DFT results

- Pt9Gd (space group #65): DFT-PBE largest site-resolved magnetic moment 6.91 μ_B, saturation magnetization 0.00 T, abs((N_↑ − N_↓)/(N_↑ + N_↓)) at EF 0.0 %, energy of the lowest non-ferromagnetic order relative to the ferromagnetic state -1 meV per magnetic atom
- FeK2O3 (space group #14): r2SCAN+U largest site-resolved magnetic moment 3.12 μ_B, saturation magnetization 0.00 T, energy of the lowest non-ferromagnetic order relative to the ferromagnetic state -52 meV per magnetic atom
- CrBaSe2 (space group #63): DFT-PBE largest site-resolved magnetic moment 3.09 μ_B, saturation magnetization 0.00 T, energy of the lowest non-ferromagnetic order relative to the ferromagnetic state -278 meV per magnetic atom
- TlMnO5P (space group #62): r2SCAN+U largest site-resolved magnetic moment 4.10 μ_B, saturation magnetization 0.00 T, energy of the lowest non-ferromagnetic order relative to the ferromagnetic state -3 meV per magnetic atom
- CoVO5As (space group #15): r2SCAN+U largest site-resolved magnetic moment 2.63 μ_B, saturation magnetization 0.62 T, energy of the lowest non-ferromagnetic order relative to the ferromagnetic state 2 meV per magnetic atom
- CuFeO5As (space group #15): r2SCAN+rVV10 largest site-resolved magnetic moment 3.90 μ_B, saturation magnetization 0.00 T, energy of the lowest non-ferromagnetic order relative to the ferromagnetic state -65 meV per magnetic atom
- FeLi2NaAs2 (space group #122): DFT-r2SCAN largest site-resolved magnetic moment 3.36 μ_B, saturation magnetization 0.00 T, energy of the lowest non-ferromagnetic order relative to the ferromagnetic state -485 meV per magnetic atom
- VFeO4 (space group #20): r2SCAN+U largest site-resolved magnetic moment 3.78 μ_B, saturation magnetization 0.00 T, energy of the lowest non-ferromagnetic order relative to the ferromagnetic state -20 meV per magnetic atom [experiment: VFeO4 (P-1): ordered moment 4.51 μB (for Fe, the largest of three sites, along the ellipse's major axis, at 2 K, by neutron diffraction)]
- Ir2Sr3O9 (space group #166): DFT-r2SCAN largest site-resolved magnetic moment 0.93 μ_B, saturation magnetization 0.00 T, energy of the lowest non-ferromagnetic order relative to the ferromagnetic state -155 meV per magnetic atom
- IrCoFe2 (space group #225): DFT-PBE largest site-resolved magnetic moment 2.96 μ_B, saturation magnetization 1.97 T, abs((N_↑ − N_↓)/(N_↑ + N_↓)) at EF 72 %, energy of the lowest non-ferromagnetic order relative to the ferromagnetic state 66 meV per magnetic atom
- NaVCl3 (space group Pnma): r2SCAN+U largest site-resolved magnetic moment 2.51 μ_B, saturation magnetization 0.00 T, energy of the lowest non-ferromagnetic order relative to the ferromagnetic state -1 meV per magnetic atom
- TaFeCa2O6 (space group #11): r2SCAN+U largest site-resolved magnetic moment 3.97 μ_B, saturation magnetization 0.00 T, energy of the lowest non-ferromagnetic order relative to the ferromagnetic state -97 meV per magnetic atom
- FeNa2BO4 (space group #7): r2SCAN+U largest site-resolved magnetic moment 3.75 μ_B, saturation magnetization 0.00 T, energy of the lowest non-ferromagnetic order relative to the ferromagnetic state -10 meV per magnetic atom
- Ni4CaNa3O8 (space group #12): DFT-r2SCAN (remark: the magnetic order is undecided) largest site-resolved magnetic moment 1.60 μ_B, saturation magnetization 0.36 T, abs((N_↑ − N_↓)/(N_↑ + N_↓)) at EF 100 %, energy of the lowest non-ferromagnetic order relative to the ferromagnetic state 1 meV per magnetic atom
- MnCuKF6 (space group #113): DFT-PBE largest site-resolved magnetic moment 3.03 μ_B, saturation magnetization 0.00 T, abs((N_↑ − N_↓)/(N_↑ + N_↓)) at EF 0.0 %, energy of the lowest non-ferromagnetic order relative to the ferromagnetic state -23 meV per magnetic atom
- CoCuNa2F6 (space group #2): DFT-r2SCAN largest site-resolved magnetic moment 2.53 μ_B, saturation magnetization 0.00 T, energy of the lowest non-ferromagnetic order relative to the ferromagnetic state -36 meV per magnetic atom
- Rb2CuMnCl6 (space group R-3m): r2SCAN+U+rVV10 largest site-resolved magnetic moment 4.34 μ_B, saturation magnetization 0.20 T, abs((N_↑ − N_↓)/(N_↑ + N_↓)) at EF 100 %, energy of the lowest non-ferromagnetic order relative to the ferromagnetic state 19 meV per magnetic atom
- CrFeO4Br (space group #44): r2SCAN+U+rVV10 largest site-resolved magnetic moment 3.81 μ_B, saturation magnetization 0.00 T, energy of the lowest non-ferromagnetic order relative to the ferromagnetic state -17 meV per magnetic atom
- Sr2FeC2N2 (space group #139): DFT-r2SCAN largest site-resolved magnetic moment 2.04 μ_B, saturation magnetization 0.20 T, abs((N_↑ − N_↓)/(N_↑ + N_↓)) at EF 61 %, energy of the lowest non-ferromagnetic order relative to the ferromagnetic state 6 meV per magnetic atom
- In5Ru4Np3 (space group #123): DFT-PBE largest site-resolved magnetic moment 3.87 μ_B, saturation magnetization 0.43 T, abs((N_↑ − N_↓)/(N_↑ + N_↓)) at EF 50 %, energy of the lowest non-ferromagnetic order relative to the ferromagnetic state 3 meV per magnetic atom
- Y2Fe15Ga2 (space group R-3m): DFT-r2SCAN largest site-resolved magnetic moment 2.83 μ_B, saturation magnetization 1.63 T, abs((N_↑ − N_↓)/(N_↑ + N_↓)) at EF 47 %, energy of the lowest non-ferromagnetic order relative to the ferromagnetic state 124 meV per magnetic atom
- TaRb2Cl4F2 (space group #12): r2SCAN+rVV10 largest site-resolved magnetic moment 0.33 μ_B, saturation magnetization 0.00 T, energy of the lowest non-ferromagnetic order relative to the ferromagnetic state -5 meV per magnetic atom
- Ni9Fe3Cr2P7 (space group #174): DFT-r2SCAN (remark: the magnetic order is undecided) largest site-resolved magnetic moment 3.28 μ_B, saturation magnetization 0.42 T, abs((N_↑ − N_↓)/(N_↑ + N_↓)) at EF 1 %
- WMnRbBr6 (space group #187): r2SCAN+U+rVV10 largest site-resolved magnetic moment 4.50 μ_B, saturation magnetization 0.00 T, energy of the lowest non-ferromagnetic order relative to the ferromagnetic state -83 meV per magnetic atom
- Mn5LuTe8 (space group #156): r2SCAN+rVV10 largest site-resolved magnetic moment 4.43 μ_B, saturation magnetization 0.00 T, energy of the lowest non-ferromagnetic order relative to the ferromagnetic state -140 meV per magnetic atom
- BiFe3O6 (space group R3): r2SCAN+U largest site-resolved magnetic moment 3.98 μ_B, saturation magnetization 0.51 T, energy of the lowest non-ferromagnetic order relative to the ferromagnetic state -176 meV per magnetic atom
- MnCu2Ba2O2Se2 (space group #139): DFT-r2SCAN largest site-resolved magnetic moment 3.99 μ_B, saturation magnetization 0.00 T, energy of the lowest non-ferromagnetic order relative to the ferromagnetic state -54 meV per magnetic atom
- Cu2CdO3 (space group Pmmn): DFT-r2SCAN largest site-resolved magnetic moment 0.54 μ_B, saturation magnetization 0.00 T, energy of the lowest non-ferromagnetic order relative to the ferromagnetic state -113 meV per magnetic atom
- NiV2Sb6 (space group #87): DFT-r2SCAN largest site-resolved magnetic moment 1.66 μ_B, saturation magnetization 0.00 T, abs((N_↑ − N_↓)/(N_↑ + N_↓)) at EF 0.0 %, energy of the lowest non-ferromagnetic order relative to the ferromagnetic state -38 meV per magnetic atom
- Na2Mn3Cl8 (space group R-3m): DFT-PBE largest site-resolved magnetic moment 4.38 μ_B, saturation magnetization 0.00 T, energy of the lowest non-ferromagnetic order relative to the ferromagnetic state -10 meV per magnetic atom
- Lu3AuN (space group Pm-3m): DFT-PBE largest site-resolved magnetic moment 0.10 μ_B, saturation magnetization 0.11 T, abs((N_↑ − N_↓)/(N_↑ + N_↓)) at EF 43 %, energy of the lowest non-ferromagnetic order relative to the ferromagnetic state 4 meV per magnetic atom
- half-Heusler PdMnTe: DFT-PBE largest site-resolved magnetic moment 4.17 μ_B, saturation magnetization 0.00 T, abs((N_↑ − N_↓)/(N_↑ + N_↓)) at EF 0.0 %, energy of the lowest non-ferromagnetic order relative to the ferromagnetic state -47 meV per magnetic atom